First-principles data

At the GGA-PBEsol level, Mg2Au5P2 (P4/mmm) (remark: without LO-TO splitting) shows a top zone-centre optical mode of 389 1/cm. According to MACE-MPA-0 (machine-learned potential), Co2Ni3Pt (P3m1) (remark: without LO-TO splitting) has a top zone-centre optical mode of 257 1/cm. At the MACE-MPA-0 (machine-learned potential) level, C3Hf4S (Cmmm) (remark: without LO-TO splitting) shows a top zone-centre optical mode of 585 1/cm. According to EAM (force field), MgZr2Pt9 (P4/mmm) (remark: without LO-TO splitting) has a top zone-centre optical mode of 348 1/cm. At the GGA-PBEsol level, Cr8Pt (I4/mmm) (remark: without LO-TO splitting) shows a top zone-centre optical mode of 382 1/cm. At the MEAM (force field) level, Cr2Fe (Cmcm) (remark: without LO-TO splitting) shows a top zone-centre optical mode of 276 1/cm. According to Tersoff (force field), SiGe (P-6m2) (+0.75% biaxial strain in the (10-10) plane) (remark: without LO-TO splitting) has a top zone-centre optical mode of 493 1/cm. When Si0.5Ge0.5 (diamond-type random alloy, Fd-3m) is measured, the highest zone-centre phonon is 490 cm⁻¹ (film, 300 K, Raman scattering). At the EAM (force field) level, Fe2Ni7 (P-31m) (remark: without LO-TO splitting) shows a top zone-centre optical mode of 275 1/cm. According to MACE-MPA-0 (machine-learned potential), Mn2Co3Ni5 (P4/mmm) (remark: without LO-TO splitting) has a top zone-centre optical mode of 245 1/cm. According to SevenNet-l3i5 (machine-learned potential), Au9CuZn2 (Cmmm) (remark: without LO-TO splitting) has a top zone-centre optical mode of 166 1/cm. According to SevenNet-0 (machine-learned potential), O6PbSr2Zr (P21/c) (remark: without LO-TO splitting) has a top zone-centre optical mode of 663 1/cm. At the MACE-MPA-0 (machine-learned potential) level, Cd2Mg2S5Zn (Cm) (remark: without LO-TO splitting) shows a top zone-centre optical mode of 337 1/cm. According to SevenNet-0+D3(BJ) (machine-learned potential), In5Ga2P5As2 (Imm2) (remark: without LO-TO splitting) has a top zone-centre optical mode of 332 1/cm. According to rVV10, C13H10N4S5 (C2) (pressurized to 1 GPa) (remark: without LO-TO splitting) has a top zone-centre optical mode of 3276 1/cm. At the PET-OMat-S+D3(BJ) (machine-learned potential) level, wurtzite InSb (remark: without LO-TO splitting) shows a top zone-centre optical mode of 171 1/cm. In the lab, InSb (zincblende, F-43m) shows a highest zone-centre phonon of 179.6 cm⁻¹ (300 K, polarized micro-Raman). At the HISS level, Ba2HgIrN (P4/mmm) (remark: without LO-TO splitting) shows a top zone-centre optical mode of 801 1/cm. At the GGA-PBEsol level, Al2In6O (Fm-3m) (remark: without LO-TO splitting) shows a top zone-centre optical mode of 202 1/cm. According to PET-OMAD-S (machine-learned potential), Sb2SeY3 (Immm) (remark: without LO-TO splitting) has a top zone-centre optical mode of 195 1/cm. According to r²SCAN+D4, As4N6O (Pnnm) (remark: without LO-TO splitting) has a top zone-centre optical mode of 1084 1/cm. According to MACE-MPA-0 (machine-learned potential), Ni3Au3Ga2 (Pmmm) (remark: without LO-TO splitting) has a top zone-centre optical mode of 196 1/cm. According to SOGGA, CdPb5S3Se3 (P4/mmm) (remark: without LO-TO splitting) has a top zone-centre optical mode of 196 1/cm. According to PET-OMat-S (machine-learned potential), Au6NiBi (P4/mmm) (remark: without LO-TO splitting) has a top zone-centre optical mode of 146 1/cm. At the PET-OMat-S (machine-learned potential) level, Hf2MnCo3 (P63/mmc) (remark: not the ground state; without LO-TO splitting) shows a top zone-centre optical mode of 314 1/cm. At the r²SCAN level, NSnZr3 (Cmcm) (remark: without LO-TO splitting) shows a top zone-centre optical mode of 502 1/cm. At the rev-vdW-DF2 level, ordered Ga0.5Al0.5Te (P-6m2) (remark: without LO-TO splitting) shows a top zone-centre optical mode of 426 1/cm. According to GGA-PBEsol, H8NC3Cl (P21/c) (+1.2% uniaxial strain along [010]) (remark: without LO-TO splitting) has a top zone-centre optical mode of 3002 1/cm. According to GGA-PBEsol, Ga3Y (Pm-3m) (constrained to the YPt3 lattice) (remark: without LO-TO splitting) has a top zone-centre optical mode of 254 1/cm. According to SevenNet-0 (machine-learned potential), Cu2IrMn3Si6 (C2/m) (remark: without LO-TO splitting) has a top zone-centre optical mode of 302 1/cm. At the MACE-MPA-0 (machine-learned potential) level, HfGaS2 (R-3m) (remark: without LO-TO splitting) shows a top zone-centre optical mode of 320 1/cm. According to GGA-PBEsol, In3Ti5 (Cmmm) (remark: without LO-TO splitting) has a top zone-centre optical mode of 265 1/cm. According to SevenNet-l3i5 (machine-learned potential), InNi4Pt (P-6m2) (remark: without LO-TO splitting) has a top zone-centre optical mode of 240 1/cm. At the GGA-PBEsol level, AcLi2NaSb2 (P-3m1) (remark: without LO-TO splitting) shows a top zone-centre optical mode of 336 1/cm.